CaCdSn3O8 (space group Cm), on the lattice of SrCaSn3O8 | DFT-HSE06 | calculated band gap 3.33 eV
rhombohedral ordered In0.5Ga0.5S (space group R3m), under biaxial strain of -3% in the (0001) plane | PBE0 | calculated band gap 3.19 eV
tetragonal Rb2GaF5 (space group P4/mmm), at the lattice parameters of K2GaF5 | HISS | calculated band gap 9.40 eV
monoclinic ordered GaSb0.75As0.25 (space group Cm) | DFT-r2SCAN | calculated band gap 0.00 eV [measured: GaSb0.75As0.25 (alloy, F-43m): band gap = 0.68 eV (polycrystal, 300 K, optical)]
orthorhombic KTlSeS (space group Ima2) | DFT-HSE06 | calculated band gap 2.11 eV
RhPdAs (space group P4/nmm) | SOGGA11 | calculated band gap 0.00 eV
delafossite PtCoO2, shear strain of +3% between the [1-100] and [11-20] directions | BEEF-vdW | calculated band gap 0.00 eV [measured: unstrained PtCoO2 (delafossite 3R, R-3m): band gap = 0 eV (metallic, no gap)]
Ag2ZnSiO4 (space group Pc), +0.5% uniaxial strain along [001] | DFT-HSE06 | calculated band gap 2.23 eV
triclinic Hf2TiSe3S3 (space group P1), at 3 gigapascals | HSE06+D3(BJ) | calculated band gap 0.36 eV
tetragonal ordered Mg0.5Cd0.5Pt (space group I4/mmm) | vdW-DF3-opt1 | calculated band gap 0.00 eV
Hf3Al2B4 (space group R32), +1.6% uniaxial strain along [1-100] | DFT-PBEsol | calculated band gap 0.00 eV
orthorhombic TiTaN2 (space group Pmmn) | DFT-HSE06 | calculated band gap 0.00 eV
orthorhombic ordered AlP0.75Sb0.25 (space group Amm2), uniaxially strained by -2.4% along [100] | DFT-r2SCAN | calculated band gap 0.33 eV
trigonal Mg2CdZn3O6 (space group P3m1), under biaxial strain of -1.6% in the (10-10) plane | DD-r2SCANH | calculated band gap 4.10 eV
orthorhombic Ti3Pt3GeSi2 (space group Imm2) | GW (G0W0 from r2SCAN) | calculated band gap 1.39 eV
MgSnS2 (space group P63mc) | TASK | calculated band gap 2.05 eV